Computed values

- NbS2 (niobium disulfide) (#136): PBEsol average volume per atom 19.7 Å³/atom
- MgSiO3 (C2/m): MACE-MPA-0 (machine-learned potential) average volume per atom 9.4 Å³/atom [lab value: MgSiO3 (Pbca): volume 10.41 Å³/atom (diffraction)]
- SrRu2As2 (#139): PBEsol average volume per atom 19.0 Å³/atom
- Sr2CuO2I2 (I4/mmm): PBE+D3 average volume per atom 23.6 Å³/atom